DFT results

crystal; symmetry; experiment; theory; remark; result
Li2BeGeS4; I-4; -; r2SCAN; -; bulk modulus 52 GPa
Pr2O2Te; I4/mmm; band gap 2.6 eV (powder, diffuse reflectance); HSE06; 4f levels left out; "calculated least direct gap 2.96 eV; calculated band gap with spin-orbit coupling 2.24 eV; calculated least direct gap with spin-orbit coupling 2.69 eV"